First-principles data

We ran LDA on Al₄CuNi₂Co [Pmmm] (remark: doubtful: it includes the strain energy of another functional's geometry) and found that its formation energy is -0.56 eV/atom.
We ran PET-OMat-S (machine-learned potential) on MnMg₂Se₃ [C2/m] and found that its formation energy is -0.95 eV/atom.
When SnHfSr₂O₆ [P4/mmm] is calculated with PBE, the formation energy is -2.75 eV/atom.
We ran revPBE on InGaBN₃ [P3m1] (remark: doubtful: it includes the strain energy of another functional's geometry) and found that its formation energy is 0.16 eV/atom.
We ran PBEsol on V₃SnGe₄ [P4̄3m] and found that its formation energy is 0.80 eV/atom.
We ran AM05 on Zn₄CoTh [Cmcm] (remark: doubtful: it includes the strain energy of another functional's geometry) and found that its formation energy is -0.16 eV/atom.
We ran r²SCAN+rVV10 on NbW2MoSe8 [P3m1] (remark: doubtful: it includes the strain energy of another functional's geometry) and found that its formation energy is -0.71 eV/atom.
We ran LDA on B20 CoGe and found that its formation energy is -0.34 eV/atom.
We ran PBEsol on D03 SnNi₃ (remark: doubtful: it includes the strain energy of another functional's geometry) and found that its formation energy is -0.14 eV/atom. In experiments on SnNi3 (P63/mmc), the formation enthalpy is -0.243 eV per atom.
When AlGa₂P₃ [C222₁] is calculated with MACE-MPA-0 (machine-learned potential), the formation energy is -0.50 eV/atom.
We ran r²SCAN+rVV10 on In₂Ni [P3̄m1] (remark: doubtful: it includes the strain energy of another functional's geometry) and found that its formation energy is 0.06 eV/atom.
When Mn₂YbSb₂ [P3̄m1] is calculated with PBEsol, the formation energy is -0.24 eV/atom.
When InB₃N₄ [Imm2] is calculated with PET-MAD-S 1.6 (machine-learned potential) (remark: doubtful: it includes the strain energy of another functional's geometry), the formation energy is -0.20 eV/atom.
When HgPbS₂ [P3m1] is calculated with rVV10, the formation energy is -0.29 eV/atom.
When AlRh₄Zr₂Sb [R3̄m] is calculated with rVV10, the formation energy is -0.78 eV/atom.
When ScInO₃ [C2/m] is calculated with PBE (remark: doubtful: it includes the strain energy of another functional's geometry), the formation energy is -2.47 eV/atom.